formula; space group; system; method; remark; result; experiment
rhombohedral MnFe2Ni(11-20) surface; R-3m; film thickness 3.6 Å; GGA-PBEsol; doubtful; work function 4.23 eV; -
tetragonal Sn2TiO4; P4_2/mbc; iron incorporated on the titanium sublattice (Fe_{Ti}), on 1 of 4 sublattice sites; r2SCAN meta-GGA; -; "lattice constant a 8.446 Å; lattice constant c 5.963 Å; mean distance from the doped site to its 6 nearest neighbours 2.035 Å; change in volume per atom -1.375 %"; -
tetragonal HfNi4Si2; P4_2/mnm; neutral nickel antisite on the silicon site (Ni_{Si}), 28-atom supercell, elemental reference states; PET-OMat-S (machine-learned potential); -; defect formation energy 1.81 eV; -
beta-zinc diphosphide; -; boron incorporated on the phosphorus sublattice (B_{P}) (site 4 of 4), on 1 of 16 sublattice sites; MS1; doubtful: the moment doesn't fit the electron count, so bands are partly filled on this k-mesh; "net spin moment of the cell 1.11 μB; largest spin moment on one atom 0.175 μB"; -
triclinic InGa5Al2Sb8; P1; neutral indium antisite on the aluminum site (In_{Al}) (site 1 of 2), supercell of 32 atoms; HSE06 hybrid DFT; -; "computed widest gap near the Fermi level 0.506 eV; computed gap between filled and empty levels 0.506 eV"; -
cubic WIrO6; Fm-3m; molybdenum incorporated on the tungsten sublattice (Mo_{W}), on 1 of 4 sublattice sites; r2SCAN meta-GGA; doubtful; "spin polarisation near the Fermi level 20.57 %; net spin moment of the cell 5.242 μB; largest spin moment on one atom 0.537 μB"; -
orthorhombic MnPt3Cu; Cmcm; -; SevenNet-l3i5 (machine-learned potential); not the ground state; "shear modulus (Hill average) 77.62 GPa; Young's modulus (Hill average) 207.8 GPa; Poisson's ratio (Hill average) 0.339; longitudinal speed of sound in a polycrystal 4.382 km/s; transverse speed of sound in a polycrystal 2.164 km/s; elastic Debye temperature 299.4 K"; -
rhombohedral CrTa2NbC4; R3m; tin incorporated on the niobium sublattice (Sn_{Nb}), on 1 of 4 sublattice sites; r2SCAN meta-GGA; -; substitution energy 5.71 eV; -
triclinic Sn2HgBi2(001) surface; P-1; film thickness 5.7 Å; DFT-LDA; -; surface energy 0.67 J/m²; -
hexagonal Nb2CuZn3; P6_3/mmc; neutral vacancy on the copper sublattice (V_{Cu}), 36-atom supercell, elemental reference states; optB88-vdW; doubtful: it includes the strain energy of another functional's geometry; defect formation energy 1.32 eV; -
Zr8N3O2; C2/m; -; r2SCAN meta-GGA; -; computed band gap 0.00 eV; -
Sr2PtH6; Cmce; -; HSE06 hybrid DFT; -; volume 12.2 Å³ per atom; -
monoclinic W2ReS3Se3; Cm; -; r2SCAN+D3(BJ); -; density of states within about 0.2 eV of the Fermi level 0.485 states/eV per atom; -
tetragonal BaZnTiSe4(100) surface; P4/nbm; film thickness 8.1 Å; HISS; -; computed band gap 3.11 eV; -
tetragonal Rh4Pt5Zn; P4/mmm; -; MACE-MPA-0 (machine-learned potential); -; volume 14.8 Å³ per atom; -
orthorhombic InGa3AlP5; Imm2; -; MS0; -; computed band gap 1.89 eV; -
VFe2Pt3; -; thin film exposing the (110) face, film thickness ca. 8 Å, Miller indices {110} in the underlying tetragonal lattice, Os substitution at the outermost Fe positions; r2SCAN meta-GGA; doubtful; net moment 0.94 μB per atom; -
pseudobrookite magnesium dititanate; -; sodium incorporated on the magnesium sublattice (Na_{Mg}), on 1 of 6 sublattice sites; LC-ωPBE; doubtful; "computed widest gap near the Fermi level 5.689 eV; computed gap between filled and empty levels 5.689 eV"; undoped MgTi2O5 (Cmcm): band gap = 3.6 eV (298 K)
cubic MgZrPdZn; F-43m; -; PET-OMat-S (machine-learned potential); -; "longitudinal speed of sound in a polycrystal 4.817 km/s; transverse speed of sound in a polycrystal 2.459 km/s; elastic Debye temperature 315.3 K"; -
tetragonal NbPd4(100) surface; I4/m; film thickness 6.2 Å; DFT-LDA; doubtful: it includes the strain energy of another functional's geometry; surface energy 2.59 J/m²; -
hexagonal K2Mo3As3; P-6m2; -; OFR2; -; density of states within about 0.4 eV of the Fermi level 0.536 states/eV per atom; -
L12 TaRh3; Pm-3m; -; PET-OMAD-S (machine-learned potential); -; volume 14.2 Å³ per atom; volume = 14.38 Å³/atom (diffraction)
HT-TiPtGe(010) surface; -; film thickness 3.9 Å; MS-PBEl; doubtful: it includes the strain energy of another functional's geometry; surface energy 1.78 J/m²; -
tetragonal ZrGaAl2; P4/mmm; neutral vacancy on the zirconium sublattice (V_{Zr}), supercell of 32 atoms; TM; -; density of states within about 0.4 eV of the Fermi level 0.358 states/eV per atom; -